Computed values

βII-lithium orthovanadate by r2SCANh -> theoretical band gap 5.19 eV; vs experimental value: optical gap = 3.87 eV (single crystal, UV-visible transmission edge)
ordered Sn₀.₁₂₅Ge₀.₁₂₅Si₀.₇₅ [No. 6], +1.5% strain along [010], no Poisson relaxation by HSE06 (remark: doubtful: the step to a band edge, which was taken from another method's bands, may not hold here) -> theoretical band gap 0.86 eV
ordered Mg₀.₅Zn₀.₅In₂O₄ [No. 216] by PBE0@PBE -> theoretical band gap 3.65 eV
4H-germanium, +3% (0001) biaxial strain by GGA-PBEsol -> theoretical band gap 0.00 eV
GeSi₁₁ [No. 8], -2.4% biaxial strain in (001), no Poisson relaxation by GGA-PBEsol (remark: doubtful: the gap is so narrow that the bands may be crossed or inverted) -> theoretical band gap 0.02 eV
LiInAsCl [No. 187], at the lattice parameters of LiInPCl by GGA-PBE -> theoretical band gap 0.00 eV
ordered W₀.₅Mo₀.₅Te₂ [No. 187], under 1.5 GPa by r2SCAN+rVV10 -> theoretical band gap 0.80 eV
cubic diamond (carbon), -1.5% (001) biaxial strain by GW (G0W0@PBE) -> theoretical band gap 5.29 eV; vs experimental value: unstrained C (diamond, Fd-3m): band gap = 5.48 eV (CVD)